Computed values

MS1 run on tetragonal Pt₅Zn (space group P4/mmm, #123) finished: mean atomic volume = 14.5 Å3/atom
hybrid DFT (HSE06) run on TiSi2Se6 (space group P-31m) finished: mean atomic volume = 20.3 Å3/atom
MACE-MPA-0 (machine-learned potential) run on orthorhombic TaCo₃ (space group Pmmn, #59) finished: mean atomic volume = 12.2 Å3/atom; vs experiment: TaCo3 (Pm-3m): volume = 12.36 Å³/atom (diffraction)
DFT-PBEsol run on BaAuP (space group I41md) finished: mean atomic volume = 24.6 Å3/atom
DFT (r2SCAN) run on Ta4C (space group I41/amd) finished: mean atomic volume = 15.6 Å3/atom
vdW-DF-cx run on rhombohedral As₂SSe₂ (space group R3̄m, #166), +3% biaxial strain in the (0001) plane finished: mean atomic volume = 22.6 Å3/atom
DFT (r2SCAN) run on tetragonal CsRbNa₂S₂ (space group P4mm, #99) finished: mean atomic volume = 29.1 Å3/atom
vdW-DF-C09 run on monoclinic Hf₃TaSe₆Te₂ (space group P2/m, #10) finished: mean atomic volume = 24.8 Å3/atom
PBEsol+D3 run on hexagonal GaO (space group P6₃mc, #186) finished: mean atomic volume = 13.1 Å3/atom
vdW-DF run on GeTiO4 (space group Cmmm) finished: mean atomic volume = 10.7 Å3/atom
vdW-DF-C09 run on orthorhombic Cd₄S₂SeTe (space group Amm2, #38) finished: mean atomic volume = 27.6 Å3/atom
r²SCAN+SOC run on monoclinic AgAuTe₂ (space group C2/m, #12) finished: mean atomic volume = 27.5 Å3/atom